{"formula": "β-cristobalite SiO2", "sg": "#122", "xc": "PET-OMat-S (machine-learned potential)", "mean phonon thermal conductivity κph at a temperature of 300 K [W/mK]": 12.98, "300 K lattice thermal conductivity (LTC) transverse to the c axis [W/mK]": 13.59, "c-axis phonon thermal conductivity κph at T = 300 K [W/mK]": 11.77, "direction-averaged lattice contribution to the thermal conductivity at 300 K with every element isotopically pure [W/mK]": 13.01, "observed": "SiO2 (P3121): thermal conductivity = 10.4 W/(m K) (single crystal, along c, 300 K, TPRC recommended value from compiled measurements); SiO2 (amorphous, vitreous silica): thermal conductivity = 1.4 W/(m K) (298 K); SiO2 (α-quartz, P3121): thermal conductivity = 6.8 W/(m K) (single crystal, in the basal plane, 273 K)"}